Simulation summary

Calculations on In2AlP3 [P3m1] with PBE0 yield a computed lowest direct bandgap of 2.698 eV.
With r²SCAN, we obtain for BN [Fmm2, #42] (at 4 gigapascals) a computed lowest direct bandgap of 5.186 eV. As measured, BN (hexagonal (h-BN), P63/mmc) has a smallest direct gap of 6.45 eV (film, doped, 300 K, photocurrent excitation spectroscopy).
Calculations on B1 LiF (+1% (111) biaxial strain) with GW (G₀W₀@PBE) yield a computed lowest direct bandgap of 13.33 eV. Experiment gives unstrained LiF (Fm-3m) a band gap of 13.6 eV (direct).
Calculations on rock-salt SrSe [Fm-3m] (at 4 GPa) with PBE+SOC yield a computed lowest direct bandgap of 2.431 eV. Measurements on SrSe (NaCl structure, Fm-3m) at ambient pressure find a smallest direct gap of 4.47 eV (2 K, at X).
With GW (G₀W₀@PBE), we obtain for MgCdS2 [P-4m2] (+2% biaxial strain in the (001) plane) a computed lowest direct bandgap of 3.318 eV.
With HSE, we obtain for rock salt MgS a computed lowest direct bandgap of 4.937 eV.
With DFT-LDA, we obtain for rock salt KCl [Fm-3m, #225] (at 4 gigapascals) a computed lowest direct bandgap of 5.749 eV. Measurements on KCl (Fm-3m) at ambient pressure find a band gap of 8.68 eV (from Wannier series limit, n=1 and 2 lines, optical exciton series).
Calculations on B1 BaS with HSE06@PBE yield a computed lowest direct bandgap of 3.159 eV. In experiments on BaS (Fm-3m), the smallest direct gap is 3.94 eV (NaCl type, single crystal, 2 K, direct gap at X point).